First-principles data

Ga2Al2SbPAs2 [Aem2]; DFT (r2SCAN); volume 24 A^3/atom
Mg4TiSiO8 [F-43m, #216]; DFT (PBEsol); volume 10 A^3/atom
zincblende ZnS [F-43m, #216], (001)-plane biaxial strain: -3.6%; DFT (PBEsol); volume 19 A^3/atom [experimental value: unstrained ZnS (F-43m): volume = 19.09 Å³/atom (diffraction)]
InGa3Al2N6 [P3m1]; PET-OMAD-S (machine-learned potential); volume 12 A^3/atom